DFT results

1. Ni₁₁Ge₂Se₄ (P4mm): r2SCAN+rVV10 calculated band gap 0.0 eV
2. Rb3BiSe3 (R3m): r2SCAN+rVV10 calculated band gap 1.7 eV
3. (NH₄)₈TcO₄(IO₄)₇ (P-4): HSE06+D3 calculated band gap 4.6 eV
4. Bi₃AsTe₃ (P2₁/m): r2SCAN+rVV10 (remark: without spin-orbit coupling) calculated band gap 0.3 eV
5. c-Zr₃N₄ (I-43d): HSE06 calculated band gap 1.6 eV [expt.: band gap 1.6 eV (cubic Th3P4 type, direct; spectroscopy combined with theory, soft X-ray spectroscopy)]
6. Sr₃₁Mg₁₆Sb₃₂ (Cm): r2SCAN calculated band gap 0.0 eV
7. Cd3ZnTe4 (P-43m): HSE06 calculated band gap 1.7 eV
8. ZnCN2 (I-4m2): HSE06 calculated band gap 4.3 eV [expt.: ZnCN2 (I-42d): band gap 4.32 eV (indirect gap)]